DFT results

At the GGA-PBEsol level, Hf3ZrN2 (Amm2) shows an a of 3.235 Å, a cell length b of 7.473 Å, a c-axis length of 7.544 Å, a ρ_calc of 11.92 g/cm^3, an average nearest-neighbor distance ⟨dNN⟩ of 2.217 Å and a minimum distance from Hf to its nearest neighbors of 2.210 Å.

According to GGA-PBEsol, In2GaAlP4 (P1) (Cm order with 46% unlike pairs) has an a of 3.993 Å, a cell length b of 6.915 Å, a c-axis length of 7.704 Å, a ρ_calc of 4.109 g/cm^3 and an average nearest-neighbor distance ⟨dNN⟩ of 2.408 Å.

According to GGA-PBEsol, Li2ZrN2 (P-3m1) (+1.5% strain applied along the [11-20] axis) has an a of 3.267 Å, a c-axis length of 5.404 Å, a ρ_calc of 4.388 g/cm^3, an average nearest-neighbor distance ⟨dNN⟩ of 2.099 Å, a minimum distance from Li to its nearest neighbors of 2.067 Å and a longest Li bond length in the first coordination shell of 2.279 Å. In experiments on unstrained Li2ZrN2 (P-3m1), a = 3.282, c = 5.46 Å.

According to GGA-PBE, Mn2GaPb2 (P4/m) has an a of 7.949 Å and a c-axis length of 3.415 Å.

According to GGA-PBEsol, calcite (CaCO3) (4 GPa) has an a of 4.972 Å, a c-axis length of 16.31 Å, a ρ_calc of 2.856 g/cm^3, an average nearest-neighbor distance ⟨dNN⟩ of 1.495 Å, a minimum distance from Ca to its nearest neighbors of 2.310 Å and a longest Ca bond length in the first coordination shell of 2.310 Å. Measurements on CaCO3 (calcite, R-3c) at ambient pressure find a = 4.99, c = 17.04 Å and a density of 2.71 g/cm³ (at STP).

According to GGA-PBE, Ga6AsN5 (P31m) (biaxially strained by -0.8% in the (0001) plane) has an a of 5.769 Å, a c-axis length of 5.479 Å, a ρ_calc of 5.922 g/cm^3, an average nearest-neighbor distance ⟨dNN⟩ of 2.010 Å, a minimum distance from N to its nearest neighbors of 1.947 Å and a longest N bond length in the first coordination shell of 2.052 Å.

According to PBE+D3(BJ), ZrV2SSe5 (P3m1) has an a of 3.473 Å, a c-axis length of 17.40 Å, a ρ_calc of 5.663 g/cm^3, an average nearest-neighbor distance ⟨dNN⟩ of 2.525 Å, a minimum distance from Se to its nearest neighbors of 2.506 Å and a longest Se bond length in the first coordination shell of 2.653 Å.

At the GGA-PBEsol level, Sc3InN4 (I4/mmm) (+2% biaxial strain in the (001) plane) shows an a of 4.601 Å, a c-axis length of 8.941 Å, a ρ_calc of 5.364 g/cm^3, an average nearest-neighbor distance ⟨dNN⟩ of 2.214 Å, a minimum distance from N to its nearest neighbors of 2.158 Å and a longest N bond length in the first coordination shell of 2.312 Å.

At the r²SCAN level, rock-salt RbI (Fm-3m) (1.5 GPa) shows an a of 7.151 Å, a ρ_calc of 3.857 g/cm^3, an average nearest-neighbor distance ⟨dNN⟩ of 3.576 Å, a minimum distance from Rb to its nearest neighbors of 3.576 Å, a longest Rb bond length in the first coordination shell of 3.576 Å and a relative volume variation of -9.904 %. In experiments on RbI (Fm-3m) at ambient pressure, a = 7.34 Å (298 K). In experiments on RbI (NaCl structure, Fm-3m) at ambient pressure, the density is 3.564 g/cm³ (298 K, X-ray density, X-ray diffraction).

According to GGA-PBE, γ′-Fe4C (+1.5% strain applied along the [111] axis) has an a of 3.784 Å, a ρ_calc of 7.215 g/cm^3, an average nearest-neighbor distance ⟨dNN⟩ of 2.045 Å, a minimum distance from C to its nearest neighbors of 1.892 Å, a longest C bond length in the first coordination shell of 1.892 Å and a mean strain normal to the load axis of -0.629 %.

At the GGA-PBE level, NiCo3Si8 (Cmmm) (-0.8% biaxial strain in the (010) plane) shows an a of 7.523 Å, a cell length b of 10.86 Å, a c-axis length of 3.766 Å, a ρ_calc of 4.969 g/cm^3, an average nearest-neighbor distance ⟨dNN⟩ of 2.309 Å and a minimum distance from Co to its nearest neighbors of 2.301 Å.

At the LDA level, Hf4Nb (P-3m1) (at 0.5 GPa) shows an a of 3.133 Å, a c-axis length of 23.78 Å, a ρ_calc of 13.26 g/cm^3, an average nearest-neighbor distance ⟨dNN⟩ of 2.946 Å, a minimum distance from Nb to its nearest neighbors of 2.676 Å and a longest Nb bond length in the first coordination shell of 3.133 Å.

According to GGA-PBE, SiGe7 (P-43m) has an a of 5.717 Å, a ρ_calc of 4.767 g/cm^3 and an average nearest-neighbor distance ⟨dNN⟩ of 2.460 Å.

At the GGA-PBE level, CsGaS2-mC16 (biaxially strained by +2.4% in the (001) plane) shows an a of 7.918 Å, a cell length b of 12.69 Å, a c-axis length of 5.998 Å, a ρ_calc of 3.227 g/cm^3, an average nearest-neighbor distance ⟨dNN⟩ of 2.673 Å and a minimum distance from Ga to its nearest neighbors of 2.325 Å. When CsGaS2 (monoclinic TlGaSe2 type, layered, C2/c) is measured, a = 10.572, b = 10.571, c = 16.085 Å (single crystal, 293 K, single-crystal XRD, on the paper's own axes).

According to r²SCAN, ordered MgSe0.5Te0.5 (R3m) has an a of 4.379 Å, a c-axis length of 21.52 Å, a ρ_calc of 3.556 g/cm^3 and an average nearest-neighbor distance ⟨dNN⟩ of 2.631 Å.

According to GGA-PBEsol, Mn2CoPd (P4/mmm) (-2% strain applied along the [001] axis) has an a of 2.946 Å, a c-axis length of 5.883 Å, a ρ_calc of 8.953 g/cm^3, an average nearest-neighbor distance ⟨dNN⟩ of 2.517 Å, a minimum distance from Co to its nearest neighbors of 2.482 Å and a longest Co bond length in the first coordination shell of 2.482 Å.

According to LDA, ordered W0.25Mo0.75N (P-3m1) (+1% strain applied along the [1-100] axis) has an a of 2.834 Å, a c-axis length of 11.23 Å, a ρ_calc of 11.29 g/cm^3, an average nearest-neighbor distance ⟨dNN⟩ of 2.146 Å, a minimum distance from N to its nearest neighbors of 2.142 Å and a longest N bond length in the first coordination shell of 2.167 Å.

According to GGA-PBE, MnP-type PtSi has an a of 5.657 Å, a cell length b of 3.636 Å, a c-axis length of 5.978 Å, a ρ_calc of 12.06 g/cm^3, an average nearest-neighbor distance ⟨dNN⟩ of 2.437 Å and a minimum distance from Si to its nearest neighbors of 2.437 Å. In experiments on PtSi (Pnma), a = 5.93 Å (oP8, on the paper's own axes) and the density is 12.394 g/cm³ (MnP type, X-ray density).

According to GGA-PBE, Ca2CuSbO4 (P4/mmm) has an a of 4.166 Å, a c-axis length of 6.438 Å, a ρ_calc of 4.896 g/cm^3 and an average nearest-neighbor distance ⟨dNN⟩ of 2.197 Å.

At the GGA-PBEsol level, Na2ZnPbO4 (I-4m2) (3 GPa) shows an a of 4.563 Å, a c-axis length of 8.945 Å, a ρ_calc of 6.822 g/cm^3, an average nearest-neighbor distance ⟨dNN⟩ of 2.095 Å and an average of the 6 shortest interatomic distances from the Zn site of 2.190 Å.

At the GGA-PBEsol level, Sc2InAl2N5 (R-3m) shows an a of 3.077 Å, a c-axis length of 37.75 Å, a ρ_calc of 5.292 g/cm^3 and an average nearest-neighbor distance ⟨dNN⟩ of 2.148 Å.

According to GGA-PBEsol, Ga3PAsSb (Imm2) has an a of 4.060 Å, a cell length b of 4.061 Å, a c-axis length of 17.17 Å, a ρ_calc of 5.124 g/cm^3, an average nearest-neighbor distance ⟨dNN⟩ of 2.455 Å and a minimum distance from Sb to its nearest neighbors of 2.588 Å.

According to GGA-PBEsol, ordered Si0.75Ge0.25 (P3m1) (1.5 GPa) has an a of 3.849 Å, a c-axis length of 19.09 Å, a ρ_calc of 3.192 g/cm^3, an average nearest-neighbor distance ⟨dNN⟩ of 2.357 Å and an average of the 4 shortest interatomic distances from the Ge site of 2.381 Å.

According to r²SCAN, Zn3S2Se (P3m1) has an a of 3.872 Å, a c-axis length of 19.02 Å, a ρ_calc of 4.563 g/cm^3 and an average nearest-neighbor distance ⟨dNN⟩ of 2.349 Å.

At the GGA-PBE level, a 2D slab of ordered W0.5Mo0.5S2 shows an a of 3.185 Å, a cell length b of 11.03 Å, an average nearest-neighbor distance ⟨dNN⟩ of 2.414 Å and a vertical height h between the lowest and highest atoms of 3.143 Å.

At the r²SCAN level, ordered Hf0.125Ti0.875Si0.875Ge0.125 (Pm) (1.5 GPa) shows an a of 6.563 Å, a cell length b of 3.652 Å, a c-axis length of 10.05 Å, a ρ_calc of 5.396 g/cm^3, an average nearest-neighbor distance ⟨dNN⟩ of 2.491 Å and a minimum distance from Hf to its nearest neighbors of 2.629 Å.

At the PBE+U level, Fe6ZnO8 (Fm-3m) shows an a of 9.432 Å.

At the PBE+U level, Cs2Mn3CoF12 (R-3m) shows an a of 7.554 Å and a c-axis length of 18.59 Å.

At the GGA-PBEsol level, Nd2AlGaO6 (R-3) shows an a of 5.392 Å, a c-axis length of 12.96 Å, a ρ_calc of 7.344 g/cm^3, an average nearest-neighbor distance ⟨dNN⟩ of 1.989 Å, a minimum distance from O to its nearest neighbors of 1.891 Å and a longest O bond length in the first coordination shell of 1.963 Å.

At the GGA-PBE level, HgZnGaSb2 (P2/m) shows an a of 4.440 Å, a cell length b of 4.241 Å, a c-axis length of 7.402 Å, a ρ_calc of 7.209 g/cm^3, an average nearest-neighbor distance ⟨dNN⟩ of 2.880 Å and an angle between the a and c axes of the conventional cell of 106.8 °.

According to GGA-PBE, LuInGaAlO6 (Cm) (+2.4% strain applied along the [010] axis) has an a of 12.00 Å, a cell length b of 3.340 Å, a c-axis length of 6.058 Å, a ρ_calc of 6.650 g/cm^3, an average nearest-neighbor distance ⟨dNN⟩ of 1.940 Å and a minimum distance from Lu to its nearest neighbors of 2.210 Å.

According to GGA-PBE, ordered CoCuIn0.5Al0.5 (P-6m2) has an a of 4.247 Å, a c-axis length of 5.185 Å, a ρ_calc of 7.928 g/cm^3 and an average nearest-neighbor distance ⟨dNN⟩ of 2.435 Å.